{"compound": "monoclinic ZrO₂", "method": "optB86b-vdW", "calculated Eg^dir [eV]": 3.778, "expt.": "smallest direct gap 5.3 eV (monoclinic, electron energy loss spectroscopy)"}